DFT results

Sc3TlC in Pm-3m | DFT (PBEsol) | mean atomic volume 18 Å³ per atom
hexagonal Cu3Sn in P63/mmc | PET-OMAD-S (machine-learned potential) | mean atomic volume 14 Å³ per atom; vs measured: Cu3Sn (Cmcm): volume 14.28 Å³/atom (293 K, diffraction)
tetragonal HfInN2 in P4/mmm | r2SCAN meta-GGA | mean atomic volume 12 Å³ per atom
B2NP in P-4m2, at 6 GPa | GFN1-xTB (tight binding) | mean atomic volume 9 Å³ per atom
orthorhombic SnTe2 in Fdd2 | DFT-LDA | mean atomic volume 39 Å³ per atom
tetragonal Cu8Al in I4/mmm | optPBE-vdW | mean atomic volume 12 Å³ per atom
NbTi3C4 in Pmmm | MACE-MPA-0 (machine-learned potential) | mean atomic volume 10 Å³ per atom
Ta3W2Ti in P4/mmm | DFT (PBEsol) | mean atomic volume 17 Å³ per atom
trigonal InGa2Al3Sb6 in P3m1, pressure: 2 GPa | DFT (PBEsol) | mean atomic volume 29 Å³ per atom
MnPd2In in Fm-3m, +1.5% biaxial strain in the (001) plane | DFT-LDA | mean atomic volume 15 Å³ per atom
tetragonal PdNiGe in P4/nmm | DFT-LDA | mean atomic volume 13 Å³ per atom
Sr2SnSe3 in P-3m1 | AM05 | mean atomic volume 29 Å³ per atom
trigonal Al2NP in P3m1 | BLYP | mean atomic volume 16 Å³ per atom
rhombohedral Zr3Ti3AgIn in R3 | r2SCAN+D3(BJ)-ATM | mean atomic volume 19 Å³ per atom
LiO in P42/mnm, +1.6% uniaxial strain along [100] | BLYP | mean atomic volume 10 Å³ per atom; vs measured: unstrained LiO (P63/mmc): volume 8.47 Å³/atom (diffraction)
hexagonal KTe in P63/mmc | HSE06 hybrid DFT | mean atomic volume 43 Å³ per atom; vs measured: volume 42.70 Å³/atom (diffraction)